Relaxed structures from a DFT study of Cu on Sb's site in Sb2Se3 (Pnma)

They can include metastable forms and reference structures, such as a clean host or a free molecule. Learned potentials proposed many of the starting structures, and made any amorphous part.

A periodic cell (CuSb23Se36, charge +3, net moment 1 μB), relaxed in DD-RSH-CAM:
60
Lattice="0 0 -11.609 0 -11.9659 0 -12.0115 0 0" pbc="T T T"
Sb -4.32 -5.225 -11.278
Sb -4.433 -9.235 -11.158
Se -10.558 -8.882 -11.071
Sb -4.347 -1.223 -11.133
Se -10.372 -0.778 -11.113
Se -10.47 -4.907 -11.025
Cu -8.332 -11.225 -10.46
Se -6.751 -5.153 -10.191
Se -6.793 -9.232 -10.01
Se -6.673 -1.251 -9.993
Sb -11.686 -10.851 -9.663
Sb -11.662 -6.888 -9.649
Sb -11.496 -2.856 -9.63
Se -3.65 -7.129 -9.426
Se -3.533 -3.171 -9.408
Se -3.524 -11.165 -9.345
Se -9.484 -10.878 -8.195
Se -9.492 -6.869 -8.109
Se -9.389 -2.856 -8.074
Sb -5.711 -11.078 -7.925
Sb -5.672 -3.21 -7.868
Sb -5.704 -7.087 -7.71
Se -0.602 -8.875 -7.414
Se -0.556 -4.806 -7.425
Se -0.596 -0.872 -7.377
Se -4.532 -9.092 -6.474
Se -4.469 -1.176 -6.515
Se -4.495 -5.14 -6.401
Sb -10.298 -8.733 -6.274
Sb -10.227 -4.864 -6.336
Sb -10.28 -0.919 -6.269
Sb -1.68 -10.806 -5.455
Sb -1.658 -2.857 -5.464
Sb -1.711 -6.805 -5.432
Se -7.524 -11.26 -5.134
Se -7.572 -7.186 -5.108
Se -7.569 -3.144 -5.031
Se -11.306 -6.864 -4.462
Se -11.375 -10.838 -4.359
Se -11.301 -2.86 -4.411
Sb -5.976 -1.217 -4.273
Sb -6.229 -9.19 -4.037
Se -2.508 -8.804 -3.692
Sb -6.356 -5.165 -3.741
Se -2.423 -4.857 -3.662
Se -2.503 -0.879 -3.696
Se -8.487 -9.215 -2.365
Se -8.545 -5.244 -2.202
Sb -0.423 -0.802 -2.091
Sb -0.436 -8.822 -2.003
Sb -0.362 -4.817 -1.948
Se -5.472 -11.143 -1.513
Se -5.398 -7.21 -1.455
Se -5.436 -3.134 -1.493
Se -7.806 -11.257 -1.332
Se -1.639 -10.802 -0.727
Se -1.583 -6.782 -0.653
Se -1.511 -2.812 -0.667
Sb -7.805 -7.258 -0.481
Sb -7.713 -3.382 -0.315

A periodic cell (CuSb23Se36, charge +2), relaxed in DD-RSH-CAM:
60
Lattice="0 0 -11.609 0 -11.9659 0 -12.0115 0 0" pbc="T T T"
Sb -4.35 -9.112 -11.163
Sb -4.292 -5.115 -11.247
Se -10.526 -8.958 -11.069
Sb -4.36 -1.134 -11.13
Se -10.49 -0.966 -11.117
Se -10.491 -4.976 -11.049
Cu -7.988 -11.075 -10.358
Se -6.726 -5.086 -10.171
Se -6.653 -9.001 -9.974
Se -6.677 -1.184 -9.984
Sb -11.666 -10.96 -9.695
Sb -11.655 -6.977 -9.667
Sb -11.621 -2.937 -9.717
Se -3.548 -6.978 -9.395
Se -3.541 -3.083 -9.382
Se -3.514 -11.091 -9.346
Se -9.505 -10.944 -8.188
Se -9.501 -6.937 -8.111
Se -9.493 -2.946 -8.124
Sb -5.695 -10.984 -7.923
Sb -5.687 -3.14 -7.848
Sb -5.634 -7.013 -7.737
Se -0.615 -8.938 -7.395
Se -0.602 -4.921 -7.363
Se -0.619 -0.936 -7.389
Se -4.5 -9.019 -6.46
Se -4.492 -1.088 -6.502
Se -4.487 -5.032 -6.369
Sb -10.293 -8.864 -6.304
Sb -10.256 -4.93 -6.323
Sb -10.282 -0.982 -6.335
Sb -1.713 -6.877 -5.467
Sb -1.684 -2.933 -5.451
Sb -1.695 -10.883 -5.423
Se -7.547 -11.172 -5.136
Se -7.576 -7.121 -5.101
Se -7.584 -3.071 -5.031
Se -11.371 -10.914 -4.37
Se -11.34 -6.944 -4.447
Se -11.328 -2.934 -4.414
Sb -6.011 -1.133 -4.263
Sb -6.241 -9.116 -4.02
Se -2.515 -8.888 -3.676
Sb -6.366 -5.1 -3.74
Se -2.456 -4.927 -3.669
Se -2.509 -0.943 -3.678
Se -8.469 -9.164 -2.343
Se -8.543 -5.184 -2.188
Sb -0.434 -8.9 -2.028
Sb -0.382 -4.901 -2.001
Sb -0.425 -0.898 -2.031
Se -5.443 -11.03 -1.468
Se -5.462 -3.051 -1.479
Se -5.385 -7.12 -1.446
Se -7.78 -11.166 -1.259
Se -1.642 -10.872 -0.721
Se -1.586 -6.864 -0.678
Se -1.583 -2.917 -0.697
Sb -7.787 -7.216 -0.458
Sb -7.731 -3.331 -0.294

A periodic cell (CuSb23Se36, charge +1, net moment 1 μB), relaxed in DD-RSH-CAM with forces of up to 0.10 eV/Å left:
60
Lattice="0 0 -11.609 0 -11.9659 0 -12.0115 0 0" pbc="T T T"
Sb -4.308 -4.921 -11.27
Sb -4.159 -8.857 -11.128
Se -10.441 -8.987 -11.02
Se -10.48 -4.982 -10.994
Se -10.514 -1.002 -10.988
Sb -4.382 -0.949 -11.017
Se -6.627 -5.012 -10.061
Se -6.818 -0.941 -10.123
Se -6.521 -8.953 -9.995
Sb -11.64 -10.959 -9.652
Sb -11.607 -6.999 -9.665
Sb -11.662 -3.004 -9.63
Se -3.604 -2.848 -9.365
Se -3.516 -10.975 -9.314
Se -3.407 -6.923 -9.336
Se -9.534 -10.954 -8.042
Se -9.508 -6.965 -8.049
Sb -5.673 -6.868 -8.016
Se -9.528 -2.977 -8.045
Sb -5.695 -11.035 -7.821
Sb -5.7 -2.954 -7.627
Se -0.653 -8.937 -7.315
Se -0.64 -4.96 -7.302
Se -0.641 -0.964 -7.303
Se -4.489 -8.973 -6.539
Se -4.471 -4.911 -6.485
Se -4.532 -0.945 -6.352
Sb -10.31 -8.967 -6.259
Sb -10.294 -4.963 -6.254
Sb -10.297 -0.999 -6.261
Sb -1.729 -10.938 -5.386
Sb -1.732 -6.938 -5.411
Sb -1.745 -2.964 -5.401
Se -7.575 -10.985 -5.167
Se -7.62 -7.042 -5.15
Se -7.539 -3.01 -5.131
Sb -6.072 -8.983 -4.362
Se -11.381 -10.951 -4.336
Se -11.402 -6.944 -4.344
Se -11.396 -2.973 -4.34
Sb -6.427 -5.034 -3.788
Sb -6.439 -0.991 -3.75
Se -2.509 -8.926 -3.615
Se -2.529 -4.948 -3.608
Se -2.517 -0.959 -3.605
Se -8.553 -5.128 -2.247
Se -8.587 -1.058 -2.161
Sb -0.411 -8.914 -2.007
Sb -0.414 -4.911 -2.022
Sb -0.413 -0.936 -2.002
Se -7.715 -9.572 -1.721
Se -5.574 -10.619 -1.607
Se -5.439 -3.051 -1.483
Se -5.285 -6.951 -1.356
Se -1.581 -10.893 -0.662
Se -1.549 -6.916 -0.644
Sb -7.891 -3.136 -0.61
Se -1.571 -2.928 -0.641
Cu -7.639 -11.553 -0.337
Sb -7.577 -7.173 -0.156

A periodic cell (CuSb23Se36), relaxed in DD-RSH-CAM with forces of up to 0.13 eV/Å left:
60
Lattice="0 0 -11.609 0 -11.9659 0 -12.0115 0 0" pbc="T T T"
Sb -4.296 -4.878 -11.223
Sb -4.142 -8.859 -11.107
Se -10.419 -8.982 -11.011
Se -10.489 -4.985 -10.997
Se -10.515 -1.034 -10.991
Sb -4.41 -0.922 -10.994
Se -6.608 -4.977 -10.051
Se -6.492 -8.908 -9.985
Se -6.761 -0.906 -9.986
Sb -11.626 -10.967 -9.672
Sb -11.622 -7.013 -9.684
Sb -11.705 -3.004 -9.667
Se -3.53 -2.832 -9.355
Se -3.484 -10.939 -9.285
Se -3.4 -6.9 -9.33
Se -9.568 -2.983 -8.06
Se -9.53 -10.964 -8.047
Se -9.53 -6.963 -8.047
Sb -5.645 -6.879 -7.96
Sb -5.689 -11.001 -7.821
Sb -5.667 -2.948 -7.707
Se -0.66 -8.946 -7.315
Se -0.666 -4.966 -7.286
Se -0.655 -0.963 -7.303
Se -4.516 -8.921 -6.46
Se -4.455 -4.899 -6.456
Se -4.545 -0.926 -6.369
Sb -10.316 -8.975 -6.263
Sb -10.306 -4.968 -6.263
Sb -10.307 -1.008 -6.273
Sb -1.752 -10.94 -5.39
Sb -1.748 -6.947 -5.414
Sb -1.764 -2.975 -5.406
Se -7.607 -10.966 -5.151
Se -7.55 -3.043 -5.2
Se -7.647 -7.021 -5.135
Se -11.409 -6.954 -4.351
Se -11.398 -10.952 -4.347
Se -11.413 -2.961 -4.342
Sb -6.155 -8.979 -4.199
Sb -6.449 -5.03 -3.801
Sb -6.513 -1.025 -3.773
Se -2.501 -8.934 -3.602
Se -2.521 -4.955 -3.604
Se -2.523 -0.953 -3.598
Se -8.671 -1.133 -2.258
Se -8.55 -5.11 -2.225
Sb -0.391 -8.922 -2.022
Sb -0.392 -4.917 -2.038
Sb -0.402 -0.938 -2.018
Se -7.714 -9.549 -1.723
Se -5.582 -10.619 -1.591
Se -5.435 -2.994 -1.468
Se -5.236 -6.912 -1.361
Se -1.555 -10.891 -0.658
Se -1.529 -6.919 -0.657
Se -1.568 -2.932 -0.666
Sb -7.89 -3.093 -0.606
Cu -7.505 -11.833 -0.487
Sb -7.535 -7.201 -0.217

A periodic cell (CuSb23Se36, charge -2), relaxed in DD-RSH-CAM with forces of up to 0.13 eV/Å left:
60
Lattice="0 0 -11.609 0 -11.9659 0 -12.0115 0 0" pbc="T T T"
Sb -4.335 -9.027 -11.323
Sb -4.327 -0.878 -11.332
Sb -4.18 -4.94 -10.998
Se -10.468 -9.014 -10.926
Se -10.496 -5.049 -10.929
Se -10.486 -1.086 -10.917
Se -6.576 -8.953 -10.078
Se -6.598 -0.931 -10.147
Se -6.559 -4.959 -10.026
Sb -11.653 -11.025 -9.618
Sb -11.683 -7.046 -9.617
Sb -11.698 -3.05 -9.606
Se -3.443 -10.953 -9.441
Se -3.365 -6.916 -9.332
Se -3.396 -2.97 -9.326
Se -9.533 -10.999 -8.011
Se -9.552 -7.015 -8.012
Se -9.561 -3.029 -8.014
Sb -5.548 -10.922 -7.866
Sb -5.538 -6.966 -7.883
Sb -5.553 -2.935 -7.832
Se -0.653 -9.003 -7.257
Se -0.65 -1.008 -7.266
Se -0.649 -5.006 -7.241
Se -4.467 -8.964 -6.422
Se -4.516 -4.926 -6.351
Se -4.476 -0.927 -6.404
Sb -10.289 -9.024 -6.224
Sb -10.287 -5.034 -6.208
Sb -10.292 -1.041 -6.225
Sb -1.766 -6.986 -5.37
Sb -1.769 -3.006 -5.378
Sb -1.769 -10.973 -5.347
Se -7.574 -6.984 -5.206
Se -7.587 -3.002 -5.181
Se -7.643 -10.978 -5.143
Se -11.397 -10.99 -4.31
Se -11.403 -7.001 -4.32
Se -11.403 -3.01 -4.324
Sb -6.473 -5 -3.804
Sb -6.559 -8.961 -3.746
Sb -6.566 -1.025 -3.735
Se -2.48 -8.972 -3.55
Se -2.478 -4.99 -3.561
Se -2.481 -1.012 -3.552
Se -8.547 -4.975 -2.153
Se -8.64 -8.922 -2.146
Se -8.648 -1.018 -2.133
Sb -0.318 -8.948 -2.002
Sb -0.336 -4.972 -1.99
Sb -0.324 -0.996 -2.01
Se -5.1 -10.926 -1.517
Se -5.403 -6.984 -1.507
Se -5.407 -2.949 -1.497
Cu -7.521 -10.959 -1.301
Se -1.428 -10.951 -0.62
Se -1.508 -6.959 -0.649
Se -1.513 -2.98 -0.648
Sb -7.741 -7.027 -0.417
Sb -7.72 -2.862 -0.358

A periodic cell (CuSb23Se36, charge -4), relaxed in DD-RSH-CAM:
60
Lattice="0 0 -11.609 0 -11.9659 0 -12.0115 0 0" pbc="T T T"
Sb -4.401 -8.991 -11.373
Sb -4.297 -0.868 -11.286
Se -10.466 -5.085 -11.088
Se -10.338 -1 -11.091
Se -10.457 -8.944 -11.007
Sb -4.197 -4.961 -10.965
Se -6.62 -0.926 -10.175
Se -6.614 -8.976 -10.057
Sb -0.194 -2.479 -10.061
Sb -0.182 -11.448 -10.012
Se -6.577 -4.965 -9.98
Sb -11.68 -6.993 -9.899
Se -3.48 -10.966 -9.429
Se -3.377 -6.924 -9.311
Se -3.447 -2.957 -9.31
Se -9.604 -11.024 -8.075
Se -9.548 -6.969 -8.068
Se -9.621 -2.976 -8.061
Sb -5.554 -6.967 -7.867
Sb -5.583 -10.922 -7.823
Sb -5.614 -2.952 -7.759
Se -0.69 -8.971 -7.18
Se -0.688 -4.965 -7.142
Se -0.665 -0.992 -7.047
Sb -10.251 -9.054 -6.397
Se -4.432 -8.977 -6.437
Sb -10.251 -4.968 -6.361
Se -4.496 -4.925 -6.368
Sb -10.164 -1.02 -6.356
Se -4.452 -0.936 -6.397
Sb -1.725 -10.908 -5.336
Sb -1.738 -3.033 -5.331
Sb -1.72 -6.957 -5.239
Se -7.563 -10.988 -5.103
Se -7.521 -7.019 -5.146
Se -7.508 -3.013 -5.123
Se -11.39 -10.926 -4.2
Se -11.371 -6.972 -4.208
Se -11.409 -3.004 -4.179
Sb -6.463 -8.969 -3.698
Sb -6.39 -5.035 -3.742
Sb -6.441 -1.025 -3.749
Se -2.489 -0.981 -3.519
Se -2.461 -8.944 -3.44
Se -2.475 -4.979 -3.441
Sb -0.198 -0.982 -2.315
Se -8.512 -5.001 -2.18
Se -8.577 -9.017 -2.12
Se -8.535 -0.983 -2.139
Sb -0.216 -8.889 -1.953
Sb -0.213 -5.019 -1.948
Se -5.147 -10.931 -1.49
Se -5.455 -6.994 -1.471
Se -5.374 -2.978 -1.491
Cu -7.568 -10.986 -1.009
Se -1.477 -10.981 -0.7
Se -1.517 -2.916 -0.736
Se -1.511 -6.956 -0.599
Sb -7.908 -7.067 -0.398
Sb -7.694 -2.869 -0.37
